Computed values

* HP1-S2Si, [010] axis strained by +2.4%, remaining dimensions unchanged: r2SCAN+D3(BJ) (remark: without LO-TO splitting) highest zone-center phonon frequency 604 cm-1; vs lab value: unstrained S2Si (bulk chain structure of edge-sharing tetrahedra, Ibam): highest zone-centre phonon 630 cm⁻¹ (Raman)
* VPt2Ni2 [C2/m]: SevenNet-0 (machine-learned potential) (remark: doubtful: it relaxed to a cell whose proportions differ from the given one's by over 8%; without LO-TO splitting) highest zone-center phonon frequency 237 cm-1
* Hg7S4Se3 [R3m]: PBEsol (remark: without LO-TO splitting) highest zone-center phonon frequency 272 cm-1
* epsilon-InSe [P-6m2, hexagonal]: r2SCAN+D3(BJ) (remark: without LO-TO splitting) highest zone-center phonon frequency 229 cm-1; vs lab value: highest zone-centre phonon 226 cm⁻¹ (Raman scattering)
* rhombohedral AlGaMg3Se6 [R3m, rhombohedral], +3% uniaxial strain parallel to [1-100]: rVV10 (remark: without LO-TO splitting) highest zone-center phonon frequency 340 cm-1
* L12 Ir3Zr [Pm-3m, cubic]: r²SCAN (remark: without LO-TO splitting) highest zone-center phonon frequency 206 cm-1
* Mo2CrMn3 [R-3m], +0.5% biaxial strain in the (0001) plane: HSE06 (remark: without LO-TO splitting) highest zone-center phonon frequency 329 cm-1
* orthorhombic LuPt [Cmcm, orthorhombic]: PBEsol (remark: without LO-TO splitting) highest zone-center phonon frequency 140 cm-1
* MgLa3O [Pm-3m]: HSE12s (remark: without LO-TO splitting) highest zone-center phonon frequency 321 cm-1
* ZnTe [F-43m], +6.75% shear strain between [001] and [110]: LDA (remark: without LO-TO splitting) highest zone-center phonon frequency 194 cm-1; vs lab value: unstrained ZnTe (zinc blende, F-43m): highest zone-centre phonon 177 cm⁻¹ (single crystal, 300 K, off-resonance Raman)
* Sn8GeSi [I-4]: LDA (remark: without LO-TO splitting) highest zone-center phonon frequency 330 cm-1
* monoclinic Ga3NbV2 [C2/m, monoclinic]: PET-OMAD-S (machine-learned potential) (remark: without LO-TO splitting) highest zone-center phonon frequency 275 cm-1
* trigonal Al3Ga3P2Sb4 [P3m1, trigonal]: MACE-MPA-0 (machine-learned potential) (remark: without LO-TO splitting) highest zone-center phonon frequency 397 cm-1
* rhombohedral Al4CdSSb4 [R3m, rhombohedral]: PET-OMat-S (machine-learned potential) (remark: without LO-TO splitting) highest zone-center phonon frequency 419 cm-1
* orthorhombic Cd5MgTe6 [C222, orthorhombic], +1.5% [010]/[001] shear strain: HSE06 (remark: without LO-TO splitting) highest zone-center phonon frequency 247 cm-1
* SrMn2C2 [I4/mmm]: PBEsol (remark: doubtful: it relaxed to a cell whose proportions differ from the given one's by over 8%; without LO-TO splitting) highest zone-center phonon frequency 618 cm-1
* cubic Ag3Cu [Pm-3m, cubic]: PET-OMAD-S (machine-learned potential) (remark: without LO-TO splitting) highest zone-center phonon frequency 192 cm-1
* monoclinic Br4CsInRb2 [P2/m, monoclinic], [010] axis strained by +3.6%, remaining dimensions unchanged: r²SCAN (remark: without LO-TO splitting) highest zone-center phonon frequency 101 cm-1
* GaAl5P3As3 [Pmm2]: r²SCAN (remark: without LO-TO splitting) highest zone-center phonon frequency 444 cm-1
* trigonal Ba3SSe2 [P-3m1, trigonal]: PBEsol (remark: without LO-TO splitting) highest zone-center phonon frequency 204 cm-1
* rhombohedral Al2Ga3N4Sb [R3m, rhombohedral]: r²SCAN (remark: without LO-TO splitting) highest zone-center phonon frequency 791 cm-1
* monoclinic ordered MgLaCuSi1.5Ge0.5 [C2, monoclinic]: PBEsol (remark: without LO-TO splitting) highest zone-center phonon frequency 411 cm-1
* monoclinic ordered BeZn1.5Cd0.5SeTe2 [C2, monoclinic], -2% uniaxial strain parallel to [100]: PBEsol (remark: without LO-TO splitting) highest zone-center phonon frequency 471 cm-1
* TiCoGe [P-62m], -2.4% uniaxial strain along [11-20]: PBEsol (remark: without LO-TO splitting) highest zone-center phonon frequency 330 cm-1
* trigonal Al2BGa3N6 [P3m1, trigonal]: PET-OMat-S (machine-learned potential) (remark: without LO-TO splitting) highest zone-center phonon frequency 1095 cm-1
* orthorhombic C2CrNb [Pmm2, orthorhombic]: HSE06 (remark: without LO-TO splitting) highest zone-center phonon frequency 630 cm-1
* FeB-type HfSi [Pnma, orthorhombic], +1.5% biaxial strain parallel to (100), zero out-of-plane strain: MACE-MPA-0 (machine-learned potential) (remark: without LO-TO splitting) highest zone-center phonon frequency 326 cm-1
* monoclinic Au2BaSn2 [P2_1/m, monoclinic]: r²SCAN (remark: without LO-TO splitting) highest zone-center phonon frequency 148 cm-1
* orthorhombic ordered Hg0.4Zn0.6S0.4Te0.6 [Imm2, orthorhombic], -2% uniaxial strain parallel to [100]: PBEsol (remark: without LO-TO splitting) highest zone-center phonon frequency 273 cm-1
* hexagonal CLu2N2O2 [P6_3/mmc, hexagonal], constrained to the Y2CN2O2 lattice: PBEsol (remark: without LO-TO splitting) highest zone-center phonon frequency 2167 cm-1
* monoclinic ordered AlP0.375As0.5Sb0.125 [Pm, monoclinic]: PBEsol (remark: without LO-TO splitting) highest zone-center phonon frequency 438 cm-1
* tetragonal ordered AuBr0.5I0.5 [P-42_1m, tetragonal]: LDA (remark: without LO-TO splitting) highest zone-center phonon frequency 233 cm-1